crystal  symmetry  system  expt.  functional  volume [Å³/atom]
Sr<sub>4</sub>GeS<sub>5</sub>  I4  at 2 GPa  -  PBEsol  25
Hf<sub>3</sub>C<sub>2</sub>O  P-3m1  -  -  HSE06  12
boron monoselenide  R-3m  -  -  PET-OMAD-S+D3(BJ) (machine-learned potential)  15
BaMg<sub>2</sub>Se<sub>3</sub>  Immm  -  -  r2SCAN  26
ordered Hf<sub>0.5</sub>Ti<sub>0.25</sub>Zr<sub>0.25</sub>N  P2/m  -  -  HSE06  11
HfTi<sub>2</sub>N<sub>2</sub>  Immm  at 2.5 GPa  -  PET-OMat-S (machine-learned potential)  12
TaW<sub>2</sub>Ge<sub>6</sub>  C222  -  -  PET-OMat-S (machine-learned potential)  16
ZnGa<sub>4</sub>P<sub>4</sub>S  R3m  (11-20) biaxial strain, ε = +1%  -  r2SCAN  20
MgNiCuZn  F-43m  -  -  LDA  12
Ni<sub>2</sub>Sn  Pmmn  -  -  PET-OMat-S (machine-learned potential)  14
Nb3Au2  I4/mmm  -1.2% biaxial strain in the (001) plane  unstrained Nb3Au2 (I4/mmm): volume 17.34 Å³/atom (diffraction)  MACE-MPA-0 (machine-learned potential)  18
SrAlSiO4F  C2/c  -  -  r2SCAN  11